Calculated properties

crystal & symmetry & functional & remark & result & measured \\
\hline
SrCrO$_{4}$ & I4$_{1}$/a & GGA-PBE & - & volume 14.3 Å^3/atom & SrCrO4 (P21/c): volume 14.26 Å³/atom (diffraction) \\
Ho$_{3}$Ru$_{7}$B$_{2}$ & R$\bar{3}$m & GGA-PBE & 4f moments left out & magnetic moment 0.00 Bohr magnetons per atom & - \\
RbSc$_{2}$Cl$_{6}$ & Fd$\bar{3}$m & r²SCAN & - & magnetic moment 0.11 Bohr magnetons per atom & - \\
GeP & F$\bar{4}$3m & r2SCAN+rVV10 & - & calculated electronic band gap 0.00 eV & GeP (C2/m): band gap 0.9 eV \\
Cu$_{4}$SiAs$_{2}$P$_{6}$ & P$\bar{1}$ & r2SCANh & - & calculated minimum vertical gap between the valence and conduction bands 1.81 eV; crystal density 4.62 g/cc & - \\
Cu$_{4}$TiS$_{4}$ & I$\bar{4}$2m & HSEsol & - & calculated electronic band gap 2.38 eV & - \\
Th$_{7}$Ge$_{3}$ & P6$_{3}$mc & DFT-LDA & - & magnetic moment 0.00 Bohr magnetons per atom & - \\
GaHCl$_{2}$ & C2/c & r2SCAN+D4 & - & formation enthalpy -0.91 eV per atom & - \\
Ba2HfTcO6 & P4/mmm & r²SCAN & - & crystal density 7.75 g/cc; E$_{compound}$ − E$_{competing}$ phases 8 meV per atom; crystal binding energy relative to isolated atoms 6.40 eV per atom & - \\
BaCuSc(CN$_{2}$)$_{3}$ & P6$_{3}$ & r2SCANh & - & volume 14.1 Å^3/atom & - \\
TlF$_{3}$ & Pnma & r²SCAN & - & shear modulus 35 GPa; Young's modulus (Y) 90 GPa & - \\
La4Mg2CuCd & P4/mmm & r²SCAN & - & volume 29.3 Å^3/atom & - \\
ZnFeGaO4 & Imma & r2SCAN+U & - & crystal density 5.73 g/cc; E$_{compound}$ − E$_{competing}$ phases 6 meV per atom & - \\
HoMo$_{2}$Ru$_{4}$Ge$_{2}$ & P4/mmm & GGA-PBE & - & crystal density 10.19 g/cc; E$_{compound}$ − E$_{competing}$ phases 55 meV per atom; D(E$_{F}$) 0.71 per eV per atom & - \\
Fe$_{2}$V$_{4}$O$_{13}$ & P$\bar{1}$ & r2SCAN+U & - & maximum local magnetic moment 3.86 μB; saturation magnetisation μ_0M_s 0.00 T; energy of the lowest non-ferromagnetic order relative to the ferromagnetic state -9 meV per magnetic atom & - \\
SmRu$_{3}$B$_{2}$ & P6/mmm & r²SCAN & - & volume 13.3 Å^3/atom & volume 13.26 Å³/atom (diffraction) \\
K2Cu2ZnO4 & I4/mmm & r²SCAN & - & maximum spin polarization of the current over all directions 8 %; maximum altermagnetic spin splitting 0.45 eV; average altermagnetic spin splitting 0.124 eV; stabilization energy of the best altermagnetic state over the best non-altermagnetic state 0.2 meV per magnetic atom & - \\
Cs4Au6S5 & P31m & r2SCAN+rVV10 & - & magnetic moment 0.00 Bohr magnetons per atom & - \\
LuAlCl$_{6}$ & R3 & r²SCAN & - & electronic dielectric permittivity ε$_{el}$ (r2SCAN meta-GGA) 2.96 & - \\
GdAu & Cmcm & r²SCAN & - & volume 24.1 Å^3/atom & GdAu (Pm-3m): volume 23.19 Å³/atom (diffraction) \\
MgCl2 & Pnma & vdW-DF-cx & - & volume 22.0 Å^3/atom & MgCl2 (P-3m1): volume 22.68 Å³/atom (diffraction) \\
Sb$_{2}$O$_{2}$(SO$_{4}$) & I$\bar{4}$2d & GGA-PBE & - & magnetic moment 0.00 Bohr magnetons per atom & - \\
K3Gd2Ir2O8 & P2 & r²SCAN & - & crystal density 6.83 g/cc; E$_{compound}$ − E$_{competing}$ phases 100 meV per atom; crystal binding energy relative to isolated atoms 5.15 eV per atom; D(E$_{F}$) 0.27 per eV per atom & - \\
OsAu$_{2}$Be$_{3}$ & P4/mmm & r²SCAN & - & magnetic moment 0.00 Bohr magnetons per atom & - \\